Computed values

sulvanite-type Cu3TaS4 in P-43m
functional: DFT (PBE)
mean atomic volume: 21.4 Å3/atom

cubic nickelous oxide
functional: rigid-ion Morse (force field)
remark: not the ground state
mean atomic volume: 9.2 Å3/atom
experiment: volume = 9.11 Å³/atom (diffraction)

Na6AsPSe8 in P-4
functional: PET-OMAD-S (machine-learned potential)
mean atomic volume: 24.0 Å3/atom

InGa2PSb2 in Cm
functional: r2SCAN meta-GGA
mean atomic volume: 27.6 Å3/atom

In-Bi compound In2Bi in P63/mmc
functional: PET-OMAD-S (machine-learned potential)
mean atomic volume: 27.9 Å3/atom

perovskite barium metastannate
functional: PBE+D3(BJ)
mean atomic volume: 14.7 Å3/atom
experiment: volume = 13.87 Å³/atom (diffraction)

BaScO2I in Cmcm
functional: SevenNet-l3i5+D3(BJ) (machine-learned potential)
mean atomic volume: 24.1 Å3/atom

PtCuAl4 in P4/mmm
functional: DFT (PBEsol)
mean atomic volume: 16.4 Å3/atom

VC in Immm
functional: PET-OMat-S (machine-learned potential)
mean atomic volume: 9.0 Å3/atom
experiment: VC (Fm-3m): volume = 9.14 Å³/atom (diffraction)

La2AlGaO6 (lanthanum aluminum gallium oxide) in R-3
functional: SevenNet-l3i5 (machine-learned potential)
mean atomic volume: 11.6 Å3/atom

Fe-W-Ni compound Fe2W2Ni in Cmmm
functional: DFT (PBEsol)
mean atomic volume: 12.3 Å3/atom

In2Ga2As3Sb in Pmm2
functional: PET-MAD-S 1.6 (machine-learned potential)
mean atomic volume: 27.1 Å3/atom

α-quartz silicon(IV) oxide
functional: DFT (PBEsol)
mean atomic volume: 12.8 Å3/atom
experiment: volume = 12.58 Å³/atom (diffraction)

Lu2AlGaO6 (lutetium aluminum gallium oxide) in R3
functional: DFT (PBEsol)
mean atomic volume: 10.7 Å3/atom

W2MoSi5Ge in C2
functional: DFT-LDA
mean atomic volume: 13.3 Å3/atom

Cd2BiSbGa2S8 in C2
functional: DFT (PBE)
mean atomic volume: 26.8 Å3/atom

vacancy-ordered double perovskite cesium hexabromostannate(IV)
functional: DFT (PBEsol)
mean atomic volume: 35.1 Å3/atom

Ba3NAs in Pm-3m
functional: DFT (PBEsol)
mean atomic volume: 30.6 Å3/atom

BiSbTe3 in C2/m
functional: PBE+D3(BJ)
mean atomic volume: 32.6 Å3/atom

Cr3AlO4Cl4 in Amm2
functional: rev-vdW-DF2
mean atomic volume: 15.6 Å3/atom

Pt-Pd compound Pt4Pd in C2/m
functional: DFT (PBEsol)
mean atomic volume: 14.9 Å3/atom

Na-Th compound NaTh3 in Pm-3m
functional: r2SCAN meta-GGA
mean atomic volume: 31.9 Å3/atom

Hf2GeSiO8 in C2/m
functional: MACE-MPA-0 (machine-learned potential)
mean atomic volume: 10.7 Å3/atom

Sr2ZrNbO6 (strontium zirconium niobium oxide) in Fm-3m
functional: DFT (PBEsol)
mean atomic volume: 13.5 Å3/atom